{"compound": "TiNi7", "space_group": "Fm-3m", "method": "HISS", "maximum local spin moment [μB]": 1.245}
{"compound": "RbSrCl2Br", "space_group": "P4/mbm", "method": "PET-MAD-S 1.6 (machine-learned potential)", "enthalpy of formation [eV per atom]": -2.53}
{"compound": "Rb2Be8As5P", "space_group": "P2/m", "method": "PBEsol", "density [g/cm^3]": 3.887, "average nearest-neighbor distance [angstrom]": 2.360, "a [angstrom]": 6.532, "unit-cell parameter b [angstrom]": 3.772, "length of lattice vector c [angstrom]": 11.46, "β (conventional cell) [degrees]": 100.9}
{"compound": "GeO2", "space_group": "Pna2_1", "system": "(010)-oriented surface, 7.2 Å thick layer", "expt.": "bulk GeO2 (rutile, P42/mnm): band gap = 4.68 eV (10 K, optical absorption)", "method": "HSE06", "calculated direct band gap [eV]": 4.121}
{"compound": "NaAuC2", "space_group": "P4/mmm", "system": "(110)-oriented surface, 7.9 Å thick layer", "method": "HSEsol", "electron affinity [eV]": 3.71}
{"compound": "AuInSb", "space_group": "P3m1", "system": "(11-20)-oriented surface, 8.1 Å thick layer", "method": "LDA", "mean density of states in a window of roughly ±0.2 eV centred on EF [states/eV per atom]": 0.507}
{"compound": "scheelite-type CaMoO4", "space_group": "I4_1/a", "system": "substitutional Co impurity at the Ca site, 25% Co-doped", "method": "BLYP", "M_tot per cell [μB]": 3, "maximum local spin moment [μB]": 2.476}
{"compound": "LaRu2Si2N", "space_group": "I4/mmm", "method": "PBEsol", "mean density of states in a window of roughly ±0.2 eV centred on EF [states/eV per atom]": 0.294}
{"compound": "ordered MnMo0.5W0.5PtNi", "space_group": "Fmmm", "method": "PET-OMat-S (machine-learned potential)", "volume per atom [Å³ per atom]": 13.4}
{"compound": "Ag2ZnSiS4", "space_group": "Pc", "system": "substitutional I impurity at the S site (site 4 of 4), 1-in-16 replacement", "expt.": "undoped Ag2ZnSiS4 (Pc): optical gap = 3.28 eV", "method": "PBEsol", "calculated largest spacing between adjacent energy levels near the Fermi level [eV]": 1.332, "calculated energy separation between the highest filled and lowest empty states [eV]": 0.000}
{"compound": "Fe2Co2Ge", "system": "(0001)-cut slab, ~12 Å thick, indexed on the ordered crystal's axes, outermost Fe replaced by Ru", "method": "PBEsol+DMFT", "maximum dynamically screened moment of a d shell in the paramagnetic state [μB]": 2.126, "largest instantaneous d-electron local moment [μB]": 2.492}
{"compound": "L21 ZrFe2Si", "method": "SCAN", "calculated largest spacing between adjacent energy levels near the Fermi level [eV]": 0.989, "calculated energy separation between the highest filled and lowest empty states [eV]": 0.989}
{"compound": "RbAgO2", "space_group": "C2/c", "method": "PBEsol", "calculated direct band gap [eV]": 1.534}
{"compound": "Ti3RuPd4", "space_group": "P4/mmm", "method": "BEEF-vdW", "mean density of states in a window of roughly ±0.4 eV centred on EF [states/eV per atom]": 0.596}
{"compound": "Nb2WSi3Ge3", "space_group": "C2", "method": "HSEsol", "bulk modulus B [GPa]": 200}
{"compound": "Ru2NiCu5", "space_group": "P3m1", "method": "HSE06", "remark": "doubtful: it includes the strain energy of another functional's geometry", "enthalpy of formation [eV per atom]": 0.21}
{"compound": "LaAlSi2", "space_group": "P-3m1", "system": "(11-20)-oriented surface, 6.2 Å thick layer", "method": "r2SCAN", "average nearest-neighbor distance [angstrom]": 2.603, "film thickness measured between the outermost atomic centers [angstrom]": 4.495, "minimum interatomic distance [angstrom]": 2.375}
{"compound": "MgBe2P2", "space_group": "P-3m1", "system": "(11-20) surface, 5.4 Å film", "method": "PBEsol", "electron affinity [eV]": 4.62}
{"compound": "CoVO4", "space_group": "C2/m", "system": "(001)-oriented surface, 17.8 Å thick layer", "method": "HISS", "calculated direct band gap [eV]": 3.414}
{"compound": "Co2PtTe4", "space_group": "Fd-3m", "system": "neutral Pt-on-Co antisite defect, supercell size: 28 atoms", "method": "r2SCAN", "average outward relaxation of the first-neighbor shell around the defect [angstrom]": 0.114, "maximum host-atom displacement Δr_max [angstrom]": 0.135}
{"compound": "ZrCo3Si2", "space_group": "P6/mmm", "system": "substitutional Ga impurity at the Si site, 1-in-12 replacement", "method": "r2SCAN", "mean density of states in a window of roughly ±0.4 eV centred on EF [states/eV per atom]": 0.564}
{"compound": "MnZnGa4O8", "space_group": "F-43m", "method": "PBEsol", "calculated band gap [eV]": 0.49}
{"compound": "LaPtSbO6", "space_group": "P312", "system": "neutral Pt vacancy, 54-atom cell", "method": "PBE0", "calculated largest spacing between adjacent energy levels near the Fermi level [eV]": 3.444, "calculated energy separation between the highest filled and lowest empty states [eV]": 0.000, "M_tot per cell [μB]": 4, "maximum local spin moment [μB]": 0.323}
{"compound": "NbRu5Si4", "space_group": "P4/mmm", "system": "(110)-oriented surface, 4.1 Å thick layer", "method": "PBEsol", "surface energy γ [J/m^2]": 2.30}